Formula	Space group	System	Method	Remark	Result	expt.
TaNbBi2	Cm	-	DFT (r2SCAN)	-	volume per atom 22.9 Å³/atom	-
Cu	Fm3̄m	+1.6% uniaxial deformation along [110]	DFT-PBEsol	-	crystallographic density Dx 9.296 g/cc; mean nearest-neighbor separation 2.514 Å; minimum first-shell distance around Cu 2.514 Å; longest Cu–neighbour distance in the first coordination sphere 2.559 Å; mean lateral strain ε_lat -0.568 %	unstrained Cu (Fm-3m): density = 8960 kg/m³ (at STP)
TiWRu₂	P4/mmm	-	DFT-PBEsol	-	cell parameter a 2.949 Å; c 6.583 Å; crystallographic density Dx 12.58 g/cc; mean nearest-neighbor separation 2.623 Å	-
InGaAlP₃	P3m1	under biaxial strain of +1% in the (0001) plane	DFT (r2SCAN)	-	strain energy 2.384 meV atom⁻¹; mean in-plane stress σ∥ (positive = tensile) 1.700 GPa	-
Cu₆SnMoS₈	Pm	-	PBE+U	doubtful: the gap is so narrow that the bands may be inverted	average electron effective mass 1.28 mₑ	-
SrHf₇	Pmm2	-	DFT-PBEsol	-	volume per atom 23.1 Å³/atom	-
Ba3Zr2HfO9	P4/mmm	-	DFT-PBEsol	doubtful	reciprocal of the direction-averaged inverse hole effective mass 1.211 mₑ	-
Sr₂CaWO₆	Fm3̄m	at 8 GPa	DFT-PBEsol	-	volume per atom 13.1 Å³/atom	Sr2CaWO6 (P21/c) at ambient pressure: volume = 13.84 Å³/atom (293 K, diffraction)
hexagonal La₂O₃	-	under biaxial strain of -0.8% in the (0001) plane	DFT (r2SCAN)	doubtful	average electron effective mass 1.37 mₑ	-
2H-GaSb	-	under biaxial strain of -0.5% in the (0001) plane	PET-OMAD-S+D3(BJ) (machine-learned potential)	-	volume per atom 27.2 Å³/atom	-
MnCoPt₄Al₂	R3̄m	at 10 GPa	DFT-PBEsol	-	calculated band gap Eg 0.00 eV	-
TiCO4	P63mc	-	DFT-PBEsol	-	average electron effective mass 2.75 mₑ	-
NbW₃C₄	Imm2	under biaxial strain of -1.5% in the (100) plane	DFT-PBE	-	longest C–neighbour distance in the first coordination sphere 2.244 Å; strain along the (100) plane normal 1.058 %	-
cubic ZrO2	Fm-3m	at 9 GPa	GW (G0W0 from LDA)	-	calculated smallest valence-to-conduction band gap at the same k-point 5.513 eV	ZrO2 (monoclinic, P21/c) at ambient pressure: smallest direct gap = 5.3 eV (electron energy loss spectroscopy)
In₃Pb	Cmmm	lattice fixed to that of In₃Ga	DFT-PBEsol	without LO-TO splitting	ω_max(Γ) 140 cm⁻¹	-
Re₂SSe₃	P3m1	-	DFT (LDA)	-	volume per atom 17.9 Å³/atom	-
Bi₃TeSe₂	P3̄m1	under biaxial strain of -3% in the (0001) plane	PET-OMat-S+D3(BJ) (machine-learned potential)	-	strain energy 7.100 meV atom⁻¹; mean in-plane stress σ∥ (positive = tensile) -1.376 GPa	-
GeSi₃	P4̄m2	-	PET-OMat-S (machine-learned potential)	-	Voigt–Reuss–Hill shear modulus 57.24 GPa; Young's modulus E in the Hill approximation 138.6 GPa; elastic stiffness c11 165.4 GPa; elastic stiffness c12 24.17 GPa; elastic stiffness c13 50.95 GPa; elastic stiffness c33 136.6 GPa	-
In₅P₃As₂	Cm	-2.4% uniaxial deformation along [010]	DFT-PBEsol	-	strain energy 3.915 meV atom⁻¹; σ_uniaxial (tensile > 0) -2.002 GPa	-
CeRu₂Si₂	I4/mmm	under biaxial strain of -2% in the (100) plane	DFT-PBE	-	calculated band gap Eg 0.00 eV	unstrained CeRu2Si2 (tetragonal, I4/mmm): band gap = 0 eV (a metal, no gap)
LiMn₂F₇	C2/c	-	DFT (r2SCAN)	-	largest on-site spin moment 3.790 Bohr magnetons	-
ScVSi2	Pmc21	-	DFT-PBEsol	-	cell parameter a 3.646 Å; b 5.030 Å; c 6.551 Å; crystallographic density Dx 4.203 g/cc; mean nearest-neighbor separation 2.476 Å; minimum first-shell distance around V 2.582 Å	-
HfVO₄	I4̄m2	relaxed from I4̄m2	DFT-PBEsol	-	volume per atom 12.2 Å³/atom	-
Al4C2Ge	R3m	-	DFT-PBE	-	density of states N(E) averaged over approximately EF ± 0.2 eV 0.261 states/eV per atom	-